First-principles data

When POF (P2_1) is calculated with r²SCAN+D3(BJ) (remark: doubtful), the hole mass (harmonic mean over directions) is 1.055 m_e.
We ran WC on SrNiO3 (P63mc) (-2.25% biaxial strain in the (11-20) plane) (remark: doubtful) and found that its hole mass (harmonic mean over directions) is 3.500 m_e.
Experimentally, LaBr3 (P63/m) has a band gap of 5.9 eV. We ran DFT-HSE06 on LaBr3 (P6_3/mmc) and found that its theoretical smallest direct gap is 4.130 eV.
We ran DFT-HSE06 on NiAlF6 (R-3) (remark: doubtful: the run may have ended in a false, metastable or unconverged electronic or spin state) and found that its largest spin moment on one atom is 0.928 μB.
We ran rev-vdW-DF2 on SiI3At (Pmn2_1) (pressure: 4 GPa) and found that its theoretical smallest direct gap is 1.076 eV.
We ran DFT-PBEsol on Pd2CuIn (P4/mmm) and found that its density of states within about 0.2 eV of the Fermi level is 0.208 states/eV per atom and its mean Fermi velocity is 6.255 10⁵ m/s.
We ran DFT-HSE06 on ordered TaTiS3Te0.5Se0.5 (Cm) and found that its density of states within about 0.4 eV of the Fermi level is 0.348 states/eV per atom.
We ran TM on YSiNO2 (Imma) and found that its mean electron effective mass is 0.56 m_e.